Compound & Symmetry & System & Method & Volume [Å3/atom] & measured \\
\hline
Ta-Ru-Fe compound TaRuFe₄ & F4̄3m & - & r²SCAN & 13.0 & - \\
magnesium tin arsenide MgSnAs₂ & Pna2₁ & - & PET-MAD-S 1.6 (machine-learned potential) & 27.8 & - \\
aluminum indium nitride AlInN₂ & P4̄m2 & +3% strain applied along the [100] axis & PET-OMat-S (machine-learned potential) & 13.3 & - \\
LiIrNiGa & Imm2 & - & BEEF-vdW & 12.6 & - \\
barium strontium silicide BaSrSi & F4̄3m & - & LC-ωPBE & 39.6 & - \\
BaSbO₃ & P1̄ & - & SevenNet-l3i5 (machine-learned potential) & 15.8 & - \\
Co-Al compound Co₂Al₃ & P3̄m1 & - & optB88-vdW & 13.6 & - \\
gold cobalt selenide AuCoSe₂ & P6₃/mmc & - & HSE06 & 19.8 & - \\
TaPt2Ag & I4/mmm & - & PBEsol & 15.6 & - \\
Ga₂In₂N₃As & Pmm2 & (010) in-plane biaxial strain of +3.6% & PBEsol & 16.4 & - \\
In4Bi3Sb & P-43m & - & r²SCAN & 37.7 & - \\
CdO & Fm-3m & - & HSE06 & 13.0 & volume = 12.95 Å³/atom (diffraction) \\